Formula; Symmetry; Theory; MLIP-relaxed volume (no DFT relaxation) [Å^3/atom]; MLFF formation energy E_form of the MLFF-optimised structure without DFT re-optimisation [eV per atom]; ΔE_MLIP vs. competing phases (MLIP-relaxed, not DFT-relaxed) [meV atom⁻¹]; lab value
bismuth palladium telluride (BiPdTe); P63/mmc, no. 194; a learned potential, on a structure that the potential relaxed and DFT didn't; 24.49; -0.076; 293; -
YAlO3; Pnma; a learned potential, on a structure that the potential relaxed and DFT didn't; 12.09; -3.663; 128; "formation enthalpy -1813.4 kJ/mol (perovskite, 298 K); YAlO3 (P63/mmc): volume 12.34 Å³/atom (diffraction)"
ZrH2CO5; P21; a learned potential, on a structure that the potential relaxed and DFT didn't; 8.32; -2.064; 71; -
scandium fluoride (ScF3); Pm-3m, no. 221; a learned potential, on a structure that the potential relaxed and DFT didn't; 16.21; -4.272; -4241; volume 16.15 Å³/atom (300 K, diffraction), formation enthalpy -1629.2 kJ/mol, or -4.2214 eV/atom (298 K)
strontium iridium hydride (Sr4IrH12); Im-3m, no. 229; a learned potential, on a structure that the potential relaxed and DFT didn't; 12.10; -0.400; 189; -
Ta4W4SbS; P4mm, no. 99; a learned potential, on a structure that the potential relaxed and DFT didn't; 17.12; -0.250; 83; -
cesium barium oxide (CsBa4O4); I4/m, no. 87; a learned potential, on a structure that the potential relaxed and DFT didn't; 24.92; -2.415; 138; -
Ti7PNS15; R3m, no. 160; a learned potential, on a structure that the potential relaxed and DFT didn't; 20.25; -1.132; 125; -
CaNiBi intermetallic; Pnma, no. 62; a learned potential, on a structure that the potential relaxed and DFT didn't; 21.87; -0.521; 67; -
ordered CoPdTe2.5Se0.5; Pmmn, no. 59; a learned potential, on a structure that the potential relaxed and DFT didn't; 21.76; -0.228; 116; -
yttrium tungsten nitride (YWN3); Iba2, no. 45; a learned potential, on a structure that the potential relaxed and DFT didn't; 13.25; -0.986; 34; -
GeTa2Te2; R-3m, no. 166; a learned potential, on a structure that the potential relaxed and DFT didn't; 23.11; -0.233; 232; -
BaYPt2; Pmn21; a learned potential, on a structure that the potential relaxed and DFT didn't; 24.93; -0.952; 40; -
LuNbNi6 intermetallic; P-6m2, no. 187; a learned potential, on a structure that the potential relaxed and DFT didn't; 12.69; -0.324; 41; -
ScZr2Ge2Te; Pmmn; a learned potential, on a structure that the potential relaxed and DFT didn't; 20.55; -0.991; 57; -
cesium platinum germanide (CsPt2Ge); I4/mcm, no. 140; a learned potential, on a structure that the potential relaxed and DFT didn't; 29.24; -0.115; 178; -
zirconium molybdenum carbide (Zr5Mo3C8); P63/mmc, no. 194; a learned potential, on a structure that the potential relaxed and DFT didn't; 11.61; -0.663; 50; -
BeHfN2; P21; a learned potential, on a structure that the potential relaxed and DFT didn't; 10.34; -1.447; 108; -
beryllium aluminum carbide (BeAl2C2); P63/mmc, no. 194; a learned potential, on a structure that the potential relaxed and DFT didn't; 10.06; -0.163; 135; -
Zr6N2H; P-31m; a learned potential, on a structure that the potential relaxed and DFT didn't; 16.05; -0.940; 61; -
YZr2C2N; P4/nmm, no. 129; a learned potential, on a structure that the potential relaxed and DFT didn't; 13.37; -1.284; 48; -
RbClO4; P21/m, no. 11; a learned potential, on a structure that the potential relaxed and DFT didn't; 16.05; -0.777; 13; "RbClO4 (Pnma): volume 16.82 Å³/atom (diffraction); RbClO4 (orthorhombic, Pnma): formation enthalpy -434.4 kJ/mol (298 K)"
hafnium niobium carbide (HfNbC2); P63/mmc, no. 194; a learned potential, on a structure that the potential relaxed and DFT didn't; 11.69; -0.870; 47; -
yttrium telluride (YTe3); P21, no. 4; a learned potential, on a structure that the potential relaxed and DFT didn't; 33.42; -0.931; 160; -